DFT results

AgTaO<sub>3</sub> (silver tantalate) (Pnn2, orthorhombic)
functional: r2SCAN meta-GGA
cell volume per atom: 13.8 A^3/atom
lab value: AgTaO3 (R3c): volume 12.10 Å³/atom (diffraction)

TiNiCu<sub>2</sub> (Pmmn, orthorhombic)
functional: r2SCAN meta-GGA
mean E<sub>vac</sub> for a set of vacancies: 1.56 eV

Cs<sub>2</sub>Sc<sub>6</sub>Te<sub>9</sub> (P-62m, hexagonal)
functional: r2SCAN+rVV10
formation enthalpy: -1.45 eV atom⁻¹

Cs1 N12 Si6 Ta2 W1 (P-62m, hexagonal)
functional: r2SCAN meta-GGA
formation enthalpy: -1.19 eV atom⁻¹